When tetragonal intermetallic CaNb₂Tc₃ (P4/mmm) is calculated with DFT (r2SCAN), the shear modulus is 67 GPa and the Young's modulus is 172 GPa.
When monoclinic titanium telluride TiTe₃ (P2₁/m) is calculated with r2SCAN+D4, the shear modulus is 15 GPa and the Young's modulus is 38 GPa.
When cubic intermetallic Nd₄OsIn (F4̄3m) is calculated with DFT (r2SCAN), the shear modulus is 25 GPa and the Young's modulus is 67 GPa.
We ran DFT (r2SCAN) on trigonal intermetallic TbScAgGa₃ (P3m1) and found that its shear modulus is 55 GPa and its Young's modulus is 136 GPa.
We ran DFT (r2SCAN) on rhombohedral Ag₆(TeO₆)(O₂) (R3̄) and found that its shear modulus is 11 GPa and its Young's modulus is 30 GPa.
We ran DFT (r2SCAN) on orthorhombic intermetallic Ti₃Mo (Cmcm) and found that its shear modulus is 33 GPa and its Young's modulus is 92 GPa.
When rhombohedral palladium gallium telluride Pd₃₂Ga₃Te₉ (R3) is calculated with DFT (r2SCAN), the shear modulus is 28 GPa and the Young's modulus is 79 GPa.
When Ag2CdSiSeS3 (Cm) is calculated with DFT (r2SCAN), the shear modulus is 16 GPa and the Young's modulus is 45 GPa.
When orthorhombic intermetallic Mn₆CoRu (Cmmm) is calculated with DFT (r2SCAN), the shear modulus is 76 GPa and the Young's modulus is 188 GPa.
We ran DFT (r2SCAN) on hexagonal iron indium silicide Fe₃InSi₂ (P6/mmm) and found that its shear modulus is 84 GPa and its Young's modulus is 210 GPa.
We ran DFT (r2SCAN) on AuGe (P63/mmc) and found that its shear modulus is 20 GPa and its Young's modulus is 55 GPa.
We ran DFT (r2SCAN) on orthorhombic magnesium zinc oxide Mg₂ZnO₃ (Immm) and found that its shear modulus is 111 GPa and its Young's modulus is 274 GPa.
We ran DFT (r2SCAN) on orthorhombic barium yttrium sulfide BaY₂S₄ (Pnma) and found that its shear modulus is 35 GPa and its Young's modulus is 88 GPa.
We ran r2SCAN+D4 on orthorhombic hafnium telluride HfTe₅ (Cmcm) and found that its shear modulus is 12 GPa and its Young's modulus is 30 GPa.
We ran DFT (r2SCAN) on Ba5Bi3O (Fmmm) and found that its shear modulus is 18 GPa and its Young's modulus is 44 GPa.
In experiments on Mo5Si3 (I4/mcm), the shear modulus is 126 GPa (single crystal, average of single-crystal elastic constants) and the Young's modulus is 323 GPa (single crystal, average of single-crystal elastic constants). We ran DFT (r2SCAN) on D8m Mo₅Si₃ and found that its shear modulus is 131 GPa and its Young's modulus is 337 GPa.
We ran r2SCAN+U on monoclinic barium manganese iron oxide BaMn₂Fe₄O₁₁ (Cc) and found that its shear modulus is 84 GPa and its Young's modulus is 215 GPa.
When triclinic ZnCrP₂O₇ (P1̄) is calculated with r2SCAN+U, the shear modulus is 52 GPa and the Young's modulus is 136 GPa.
When D022 VNi3 (I4/mmm) is calculated with DFT (r2SCAN), the shear modulus is 110 GPa and the Young's modulus is 287 GPa.
In experiments on Ni (Fm-3m), the shear modulus is 80 GPa. In experiments on Ni (fcc, Fm-3m), the Young's modulus is 200 GPa. When hcp Ni (P63/mmc) is calculated with DFT (r2SCAN), the shear modulus is 93 GPa and the Young's modulus is 243 GPa.
When InNbS2 (P-6m2) is calculated with DFT (r2SCAN), the shear modulus is 33 GPa and the Young's modulus is 83 GPa.
In the lab, Si3N4 (P31c) shows a Young's modulus of 310 GPa (α, ceramic). In the lab, Si3N4 (phase not stated) shows a shear modulus of 120 GPa (ceramic, hot-pressed). When α-Si₃N₄ is calculated with DFT (r2SCAN), the shear modulus is 145 GPa and the Young's modulus is 362 GPa.
We ran DFT (r2SCAN) on tetragonal intermetallic Dy₅Hg₂Bi (I4/mcm) and found that its shear modulus is 33 GPa and its Young's modulus is 85 GPa.
We ran DFT (r2SCAN) on monoclinic Ta₄CN (C2/m) and found that its shear modulus is 139 GPa and its Young's modulus is 358 GPa.